r2SCAN meta-GGA predicts that BaNiAlSi$_{2}$ (P$\bar{6}$m2) has a cell volume per atom of 20 Å³/atom. r2SCAN meta-GGA gives Al$_{6}$ON$_{3}$ (P1) a cell volume per atom of 12 Å³/atom. r2SCAN+U predicts that Sr$_{3}$LaMo$_{3}$O$_{12}$ (P$\bar{1}$) has a shear modulus of elasticity of 53 GPa and a tensile modulus of 139 GPa. r2SCAN+rVV10 gives Bi2CdO2F4 (I4mm) a ρ$_{calc}$ of 7.85 g/cm³, a decomposition energy (negative if stable) of 77 meV per atom and a crystal binding energy relative to isolated atoms of 3.85 eV per atom. r2SCAN meta-GGA gives the (111) face of ScPtZn$_{2}$ (Fm$\bar{3}$m) a workfunction of 3.2 eV. r2SCAN meta-GGA gives CoNi$_{3}$ (P6$_{3}$/mmc) a heat of formation of 0.0 eV per atom. r2SCAN meta-GGA predicts that the (211) face of ZrMnNi (Amm2) has a surface energy per unit area of 2.1 J/m^2. r2SCAN+U predicts that Ru$_{2}$VO$_{4}$F$_{2}$ (Pmn2$_{1}$) (remark: the magnetic order is undecided) has a largest site-resolved magnetic moment of 1.75 Bohr magnetons, a volume magnetization μ$_{0M}$ of 0.00 T, an abs(P(E$_{F}$)) of 0.00 % and an energy gain of the FM state over the most stable alternative spin configuration of -11 meV per magnetic atom. r2SCAN+rVV10 predicts that Ge$_{2}$WSe$_{7}$ (I4/mcm) has a heat of formation of -0.1 eV per atom. r2SCAN meta-GGA gives the (110) face of Nb$_{2}$Fe (I4/mmm) a workfunction of 4.2 eV. r2SCAN+rVV10 gives La$_{2}$PNSe$_{4}$ (Cmme) (remark: the magnetic order is undecided) a net magnetic moment μ of 0.0 μ_B/atom. the RPA on the volume (on r2SCAN's orbitals) predicts that CoO$_{2}$H (Pbcn) has an equilibrium volume V$_{0}$ within the random phase approximation (RPA) of 6.92 Å³/atom. When CoO2H (P63/mmc) is measured, the volume is 7.77 Å³/atom (diffraction). r2SCAN meta-GGA gives TlNiO3 (Pnma) a cell volume per atom of 11 Å³/atom. Experimentally, TlNiO3 (P21/c) has a volume of 10.66 Å³/atom (diffraction). HSE06 hybrid DFT predicts that SiI$_{4}$ (Pa$\bar{3}$) has a computed direct gap E$_{g}$^dir of 3.87 eV. r2SCAN+rVV10 gives BiGa$_{3}$O$_{6}$ (Cmc2$_{1}$) a net magnetic moment μ of 0.0 μ_B/atom. r2SCAN meta-GGA gives V$_{2}$CrC$_{2}$ (I4/mmm) a ρ$_{calc}$ of 5.74 g/cm³, a crystal binding energy relative to isolated atoms of 6.05 eV per atom and an electronic DOS g(E$_{F}$) of 0.431 per eV per atom. r2SCAN+rVV10 gives YBiO (Cmcm) a net magnetic moment μ of 0.0 μ_B/atom. HSE06 hybrid DFT gives willemite-II Si$_{3}$N$_{4}$ a computed direct gap E$_{g}$^dir of 5.71 eV. Experimentally, Si3N4 (γ, spinel, Fd-3m) has a band gap of 5.05 eV (direct). r2SCAN+rVV10 gives Rh$_{2}$GeS$_{5}$ (C2) a heat of formation of -0.5 eV per atom. r2SCAN meta-GGA gives MnFe3B2 (Amm2) a bulk modulus B of 220 GPa. r2SCAN meta-GGA gives Ca$_{2}$Y$_{2}$O$_{5}$ (P2$_{1}$/m) a heat of formation of -3.5 eV per atom. r2SCAN meta-GGA predicts that V$_{3}$In$_{2}$Sn$_{5}$ (P$\bar{1}$) has a heat of formation of -0.1 eV per atom. r2SCAN meta-GGA predicts that Ti5O7 (C2/m) has a net magnetic moment μ of 0.0 μ_B/atom. r2SCAN+U predicts that CrV$_{2}$O$_{5}$ (Cc) has a net magnetic moment μ of 0.8 μ_B/atom. r2SCAN meta-GGA predicts that Ti2NiB3 (Cmcm) has a bulk modulus B of 238 GPa. r2SCAN meta-GGA gives the (0001) face of Ni$_{3}$Ga$_{2}$As (P$\bar{6}$m2) (no spin) a surface energy per unit area of 1.3 J/m^2. r2SCAN+rVV10 gives CdOI$_{2}$ (R3m) a net magnetic moment μ of 0.0 μ_B/atom. r2SCAN+rVV10 predicts that La$_{4}$O$_{5}$ (P$\bar{3}$m1) has a computed band gap E$_{g}$ of 0.0 eV. r2SCAN meta-GGA predicts that HfMnNiZn$_{2}$Ge$_{4}$ (P4/nmm) has a ρ$_{calc}$ of 7.99 g/cm³, a decomposition energy (negative if stable) of 150 meV per atom, a crystal binding energy relative to isolated atoms of 3.80 eV per atom and an electronic DOS g(E$_{F}$) of 0.34 per eV per atom. r2SCAN meta-GGA predicts that CoMnO$_{3}$(OH) (Pmn2$_{1}$) has a ρ$_{calc}$ of 5.41 g/cm³, a decomposition energy (negative if stable) of 19 meV per atom and a crystal binding energy relative to isolated atoms of 4.65 eV per atom. r2SCAN meta-GGA predicts that the (103) face of CsAg (I4$_{1}$md) (remark: may be polar) has a surface energy per unit area of 0.1 J/m^2. r2SCAN+rVV10 predicts that MgBe2WN4 (I-42m) has a computed band gap E$_{g}$ of 3.3 eV.